Calculated properties

When fcc iron is calculated with DFT (PBE) (remark: not the ground state), the c12 is 147.8 GPa, the c44 is 181.3 GPa, the highest spin magnetic moment among all atomic sites is 1.043 Bohr magnetons, the Poisson's ratio ν_H in the Hill approximation is 0.229, the isotropic aggregate V_P is 6.702 km/s and the speed of sound (shear waves, polycrystal) is 3.973 km/s. Experimentally, it has a C12 of 122 GPa (γ (fcc), single crystal, 1428 K, adiabatic, approximate), a C44 of 77 GPa (γ (fcc), single crystal, 1428 K, adiabatic, approximate) and an ordered moment of 0.7 μB (fcc, for Fe, metastable fcc phase). Experimentally, Fe (Im-3m) has a Poisson's ratio of 0.293 (293 K) and a longitudinal speed of sound of 5.85 km/s (plate (bulk) velocity). Experimentally, Fe (cubic) has a transverse speed of sound of 3.23 km/s (0 K). When nickel is calculated with DFT (PBE), the c12 is 159.7 GPa, the c44 is 132.9 GPa, the highest spin magnetic moment among all atomic sites is 0.721 Bohr magnetons, the speed of sound (shear waves, polycrystal) is 3.309 km/s and the elastic-constant Debye temperature T_D is 495.8 K. Experiment gives Ni (Fm-3m) a C12 of 152 GPa (fcc, single crystal), a C44 of 122 GPa (single crystal, 298 K, zero magnetic field), an ordered moment of 0.6 μB (fcc, for Ni, 0 K, neutron diffraction), a transverse speed of sound of 3000 m/s (298 K) and a Debye temperature of 375 K (fcc, mean value). We ran vdW-DF-cx on face-centered cubic cobalt and found that its c12 is 187.7 GPa, its c44 is 159.9 GPa and its highest spin magnetic moment among all atomic sites is 1.606 Bohr magnetons. As measured, Co (Fm-3m) has a C12 of 160 GPa (298 K) and a C44 of 92 GPa (298 K). As measured, Co (cubic close-packed (fcc), nanocrystalline, Fm-3m) has an ordered moment of 1.8 μB (film, 21.6 nm, for Co, 300 K, SQUID magnetometry). When Fe2TaW (space group Fm-3m, No. 225) is calculated with r2SCAN meta-GGA, the c12 is 187.0 GPa, the c44 is 85.52 GPa, the highest spin magnetic moment among all atomic sites is 1.903 Bohr magnetons, the Poisson's ratio ν_H in the Hill approximation is 0.352, the isotropic aggregate V_P is 4.820 km/s and the speed of sound (shear waves, polycrystal) is 2.306 km/s. We ran DFT (PBE) on L12 FePd3 and found that its c12 is 141.2 GPa, its c44 is 93.35 GPa, its highest spin magnetic moment among all atomic sites is 3.297 Bohr magnetons, its Poisson's ratio ν_H in the Hill approximation is 0.324, its isotropic aggregate V_P is 4.946 km/s and its speed of sound (shear waves, polycrystal) is 2.526 km/s. When it is measured, the C44 is 90 GPa (L12 ordered (Cu3Au type), 80 K) and the ordered moment is 2.7 μB (Cu3Au type, for Fe). We ran DFT (PBEsol) on PtSiV (space group F-43m, No. 216) (in the VRuSi lattice) and found that its c12 is 215.1 GPa, its c44 is 74.84 GPa, its highest spin magnetic moment among all atomic sites is 0.947 Bohr magnetons, its Poisson's ratio ν_H in the Hill approximation is 0.396, its isotropic aggregate V_P is 5.518 km/s and its speed of sound (shear waves, polycrystal) is 2.288 km/s. When Heusler MnCo2Si (space group Fm-3m) is calculated with DFT-LDA, the c12 is 211.5 GPa, the c44 is 162.7 GPa, the highest spin magnetic moment among all atomic sites is 2.822 Bohr magnetons, the Poisson's ratio ν_H in the Hill approximation is 0.302, the isotropic aggregate V_P is 7.271 km/s and the speed of sound (shear waves, polycrystal) is 3.873 km/s. In experiments on it, the ordered moment is 3.6 μB (L21, for Mn). When BiO3Ti (space group Pm-3m, No. 221) is calculated with DFT (PBE), the c12 is 128.1 GPa, the c44 is 31.11 GPa, the Poisson's ratio ν_H in the Hill approximation is 0.385, the isotropic aggregate V_P is 5.382 km/s, the speed of sound (shear waves, polycrystal) is 2.328 km/s and the elastic-constant Debye temperature T_D is 337.3 K. When NbReS4 (space group P-6m2, No. 187) is calculated with PBE+D3(BJ), the c12 is 63.24 GPa, the c13 is -7.69 GPa, the c33 is 77.63 GPa, the c44 is 16.33 GPa and the Poisson's ratio ν_H in the Hill approximation is 0.235. When L12 NiPd3 is calculated with DFT (PBEsol), the c12 is 176.6 GPa, the c44 is 96.46 GPa, the highest spin magnetic moment among all atomic sites is 0.795 Bohr magnetons, the Poisson's ratio ν_H in the Hill approximation is 0.347, the isotropic aggregate V_P is 5.090 km/s and the speed of sound (shear waves, polycrystal) is 2.461 km/s. When manganese telluride (space group Fm-3m, No. 225) is calculated with DFT (PBEsol) (remark: not the ground state), the c12 is 13.55 GPa, the c44 is 21.70 GPa, the highest spin magnetic moment among all atomic sites is 3.935 Bohr magnetons, the Poisson's ratio ν_H in the Hill approximation is 0.242, the isotropic aggregate V_P is 3.738 km/s and the speed of sound (shear waves, polycrystal) is 2.180 km/s. Measurements on MnTe (NiAs type, P63/mmc) find an ordered moment of 5 μB (for Mn). Measurements on MnTe (hexagonal, P63/mmc) find a longitudinal speed of sound of 3.32 km/s (306 K, in 40 kOe magnetic field) and a transverse speed of sound of 1.73 km/s (321 K, in 40 kOe magnetic field). When Fe3Au (space group Pm-3m) is calculated with DFT (PBEsol), the c12 is 161.3 GPa, the c44 is 113.2 GPa, the highest spin magnetic moment among all atomic sites is 2.549 Bohr magnetons, the Poisson's ratio ν_H in the Hill approximation is 0.327, the isotropic aggregate V_P is 4.883 km/s and the speed of sound (shear waves, polycrystal) is 2.475 km/s.